Calculations on Fe3Ce2LaGe9 (Fmm2) (ε_biax = +0.5% in the (001) plane) with r2SCAN meta-GGA yield a lattice constant a of 6.093 Å, a lattice constant b of 18.29 Å, a lattice constant c of 9.871 Å, a density of 7.491 g/cm³, a mean distance to the nearest neighbour of 2.446 Å and a shortest distance from Ge to its first shell of neighbours of 2.245 Å.

With rigid-ion Morse (force field), we obtain for TiBaO3 (Amm2) (applied [010]–[100] shear of +1.5%) (remark: doubtful) an energy relative to the unstrained cell of 1.175 meV/atom and a shear stress of 1.958 GPa.

With TM, we obtain for ZnCd6MgS8 (P-42m) (under 2 GPa pressure) a hole mass (harmonic mean over directions) of 0.404 m_e.

With r2SCAN meta-GGA, we obtain for PdCoMnV (Pmmm) (at the lattice parameters of VMnCoNi) (remark: doubtful: it relaxed to a cell whose proportions differ from the given one's by over 8%) a density of states within about 0.2 eV of the Fermi level of 0.564 states/eV per atom, a mean Fermi velocity of 3.540 10⁵ m/s, a spin polarisation near the Fermi level of -78.70 %, a largest spin moment on one atom of 3.277 μB and an orbital moment of the most magnetic element of 0.014 μB.

With r2SCAN meta-GGA, we obtain for GaCu2PdSc4 (R-3m) (ε_biax = +0.5% in the (11-20) plane) a density of states within about 0.2 eV of the Fermi level of 0.672 states/eV per atom, an energy relative to the unstrained cell of 0.407 meV/atom and a mean in-plane stress, positive in tension of 0.863 GPa.

Calculations on GaNiSc2 (P4/mmm) with MACE-MPA-0 (machine-learned potential) (remark: without LO-TO splitting) yield a highest zone-center phonon of 209 cm-1.

In the lab, Y2O3 (Ia-3) shows a shear modulus of 67 GPa and a Young's modulus of 173 GPa. With LDA+SOC, we obtain for hexagonal Y2O3 (P-3m1) a shear modulus (Hill average) of 58.13 GPa, a Young's modulus (Hill average) of 155.9 GPa, an elastic constant C11 of 278.3 GPa, an elastic constant C12 of 161.9 GPa and an elastic constant C13 of 110.6 GPa.

Calculations on CaYZn2Ga2 (P-3m1) with r2SCAN meta-GGA yield a volume of 20.9 Å³/atom.

With PET-OMat-S (machine-learned potential), we obtain for PbMg4P2As2 (P4/mmm) a formation energy of -0.26 eV/atom.

With DFT-LDA, we obtain for MgHgS2 (P3m1) a volume of 23.6 Å³/atom.

With r2SCAN meta-GGA, we obtain for Cu3Ni3Sn2 (Pm) (-2.4% biaxial strain in the (010) plane) a volume of 12.8 Å³/atom.

Calculations on ordered MgSe0.125Te0.875 (Pmm2) (+4.5% strain along the [010] axis, no transverse cell relaxation) with SCAN yield a hole mass (harmonic mean over directions) of 0.492 m_e, an energy relative to the unstrained cell of 12.01 meV/atom and a uniaxial stress, positive in tension of 2.595 GPa.

Calculations on PtWS4 (P2/m) with r2SCAN meta-GGA yield a density of states within about 0.2 eV of the Fermi level of 0.436 states/eV per atom.

Calculations on In7NAs3Sb3 (R3m) with MACE-MPA-0 (machine-learned potential) yield an elastic constant C44 of 12.51 GPa, a Poisson's ratio (Hill average) of 0.375, a Vickers hardness (empirical estimate) of 1.932 GPa, a longitudinal speed of sound in a polycrystal of 3.407 km/s, a transverse speed of sound in a polycrystal of 1.523 km/s and an elastic Debye temperature of 164.1 K.

With r2SCAN meta-GGA, we obtain for AlZnSbS (R3m) (at the lattice parameters of CdAlSbS) a calculated smallest direct gap of 0.173 eV.

Calculations on MnS2 (P63mc) (parallel magnetic moments) with MS-PBEl yield a magnetic moment of 1.00 μB/atom.